## Si2GeSn (P-4m2), +1% biaxial strain in the (110) plane
GFN1-xTB (tight binding) results
remark: without LO-TO splitting
highest zone-center phonon frequency: 348 cm-1

## hexagonal MoSnS4 (P-6m2), biaxially strained by +1.5% in the (0001) plane
PBE+D3(BJ) results
energy relative to the unstrained cell: 6.023 meV/atom
mean in-plane stress, positive in tension: 3.279 GPa

## KF (Fm-3m), +2.4% biaxial strain in the (111) plane
DFT-PBE results
remark: without LO-TO splitting
highest zone-center phonon frequency: 155 cm-1
measured: unstrained KF (Fm-3m): highest zone-centre phonon 185.8 cm⁻¹

## Hf3Mo2WC3N3 (P31m), +2% biaxial strain in the (0001) plane
MACE-MPA-0 (machine-learned potential) results
volume: 11.7 Å³/atom

## δ′-NbN (P63/mmc), -0.5% biaxial strain in the (0001) plane
DFT-r2SCAN results
density of states within about 0.2 eV of the Fermi level: 0.170 states/eV per atom
mean Fermi velocity: 4.538 10⁵ m/s
energy relative to the unstrained cell: 1.015 meV/atom
mean in-plane stress, positive in tension: -3.918 GPa

## rhombohedral VKTe2 (R3m)
SevenNet-0 (machine-learned potential) results
volume: 31.1 Å³/atom

## monoclinic GaInScN3 (C2/c)
PET-OMat-S (machine-learned potential) results
shear modulus (Hill average): 103.6 GPa
Young's modulus (Hill average): 259.5 GPa
highest zone-centre vibration of the computed cell: 604.8 cm⁻¹
energy relative to the Imm2 order: 0.786 meV/atom

## monoclinic Sn2W2S7Se (Pm)
LAK results
density of states within about 0.4 eV of the Fermi level: 0.271 states/eV per atom

## tetragonal MnMgO3 (I4/mcm)
DFT-PBE results
remark: doubtful: it includes the strain energy of another functional's geometry
formation energy: -1.92 eV/atom

## orthorhombic NbVO2Se2 (Cmmm)
DFT-PBEsol results
formation energy: -1.50 eV/atom

## tetragonal TiSrO3 (P4mm), biaxially strained by +0.8% in the (001) plane
DFT-PBE results
mean electron effective mass: 0.58 m_e
measured: TiSrO3 (Pm-3m): electron mass 1.5 mₑ (a cyclotron mass, at a low temperature, by quantum oscillations, on electron-doped single crystals)

## rhombohedral MoTiN2 (R-3m)
optB88-vdW results
density of states within about 0.2 eV of the Fermi level: 0.564 states/eV per atom
mean Fermi velocity: 5.159 10⁵ m/s

## Sr2ZrTiO6 (Fm-3m)
DFT-r2SCAN results
theoretical smallest direct gap: 2.961 eV

## hexagonal YCl3 (P6_3/m)
rSCAN results
remark: doubtful: it includes the strain energy of another functional's geometry
formation energy: -2.59 eV/atom
measured: YCl3 (C2/m): formation enthalpy -974.3 kJ/mol, or -2.524 eV/atom (298 K)

## trigonal TiZrS2Se2 (P3m1), biaxially strained by -1% in the (0001) plane
PBE+D3(BJ) results
remark: without LO-TO splitting
highest zone-center phonon frequency: 351 cm-1

## VIr2O6 (P42/mnm)
DFT-r2SCAN results
largest spin moment on one atom: 1.220 μB